Computed values

Rh3CoP4S4 in R3 by r2SCAN → calculated minimum direct band gap 1.636 eV
C6H8O4 in P1, at 4 gigapascals by rev-vdW-DF2 → calculated minimum direct band gap 3.185 eV
rhombohedral NbKO3 in R3m by GW (G0W0@LDA) → calculated minimum direct band gap 4.506 eV
stannite ZnCu2GeSe4, uniaxially strained by +2% along [110] by HSE06 → calculated minimum direct band gap 0.803 eV, strain energy per atom 2.206 meV atom⁻¹, σ (uniaxial, tension positive) 1.602 GPa [expt.: unstrained ZnCu2GeSe4 (I-4): band gap = 1.38 eV (powder, diffuse reflectance)]
Rb3CsAg2Bi2 in Pm by HSE06 → calculated minimum direct band gap 1.415 eV
ZrCaO3 in I4/mcm by TASK → calculated minimum direct band gap 5.029 eV
Mg4ZnS5 in R-3m by r2SCAN → calculated minimum direct band gap 2.788 eV
N in Cmcm, at 4.5 GPa by r2SCAN → calculated minimum direct band gap 7.117 eV [expt.: N2 (Pa-3): optical gap = 8.5 eV (film, 6 K, VUV absorption)]
Ga5InTe3Se3 in Cm, (001) in-plane biaxial strain of +1%, no out-of-plane cell relaxation by vdW-DF-cx → calculated minimum direct band gap 1.073 eV
PtHfO4 in Cmmm by QSGW → calculated minimum direct band gap 2.942 eV
VLi3O4 in I-42m by r2SCAN → calculated minimum direct band gap 4.480 eV [expt.: VLi3O4 (Pmn21): optical gap = 3.87 eV (single crystal, UV-visible transmission edge)]
ordered Cd0.5Mg0.5Se0.75Te0.25 in P3m1 by HSE06 → calculated minimum direct band gap 1.381 eV, median photon energy hν for optical transitions 6.104 eV